At the rev-vdW-DF2 level, a sheet of 1T-TaSe2 (1 monolayer) (remark: doubtful: it includes the strain energy of another functional's geometry) shows a formation energy of -0.70 eV per atom.
According to HSE06, a (001)-oriented γ-SnF2 surface (d_slab = 12.4 Å) has an electron affinity of 1.92 eV.
At the PBE+D3(BJ) level, a sheet of MoAsF in R3m (1 layer) (remark: doubtful) shows an electron affinity of 4.58 eV.
According to PBE, the neutral point defect N_i in YScGaN3 in P3m1 (supercell size: 24 atoms) has a largest shift of a host atom of 0.498 Å.
At the PBEsol level, a neutral N vacancy (site 3 of 3) in HfZrTiN3 in Imm2 (30-atom cell) shows a density of states within about 0.4 eV of the Fermi level of 0.402 states/eV per atom.
At the PET-OMAD-S (machine-learned potential) level, a (11-20)-oriented Al2O3 surface in R3m (d_slab = 10.6 Å) shows a surface energy of 1.63 J/m². Experiment gives Al2O3 (phase not stated) a mean surface energy of 0.905 J/m² (polycrystal).
At the PBE0 level, the point defect In_Pb (next to 6 Se) in ordered PbSe0.75S0.25 in Pm-3m (1 of 16 replaced) (remark: doubtful) shows a net spin moment of the cell of 0.500 μB and a largest spin moment on one atom of 0.147 μB.
According to PBEsol, Mo2GaC MAX phase in P63/mmc (under +1.2% of biaxial strain in the (0001) plane (on the ordered crystal's own axes)) has a density of states within about 0.4 eV of the Fermi level of 0.580 states/eV per atom.
According to PBEsol, a (111)-oriented PdMg3 surface in Pm-3m (d_slab = 9.6 Å) has a surface energy of 0.91 J/m².
According to LDA, a (110)-oriented Na2Te surface in Fm-3m (d_slab = 10.4 Å) has an ionization energy of 4.87 eV.
At the rev-vdW-DF2 level, 2H-MoTe2 (at a (0001) biaxial strain of +2%) shows a lattice constant a of 3.604 Å and a lattice constant c of 13.90 Å. In experiments on unstrained MoTe2 (2H, P63/mmc), a = 3.518, c = 13.974 Å (literature diffraction data).
According to optB86b-vdW, Li4SiGeO6 in Cm has a hole mass (harmonic mean over directions) of 2.671 m_e.
At the PBE+D3 level, the point defect Ga_Sn in stannite Cu2ZnSnSe4 (1 of 4 replaced) (remark: doubtful: it includes the strain energy of another functional's geometry) shows a substitution energy of -0.59 eV.
At the PBE level, a (010) film of Ga2AlAsSb2 (~9 Å slab cut parallel to {100} of the tetragonal parent structure, with P occupying the outermost As sites) shows an electron affinity of 4.03 eV.
At the LDA level, SeS2 in C2 shows a volume of 21.2 Å³ per atom.
At the PBEsol level, CrB-type ScSi shows a lattice constant a of 3.948 Å, a lattice constant b of 9.818 Å, a lattice constant c of 3.634 Å, a density of 3.444 g/cm³, a mean distance to the nearest neighbour of 2.581 Å and a shortest distance between two atoms of 2.420 Å. As measured, it has a = 3.988, b = 9.882, c = 3.659 Å (powder, experimental cell quoted from ICSD 42946, on the paper's own axes) and a density of 3.363 g/cm³ (X-ray).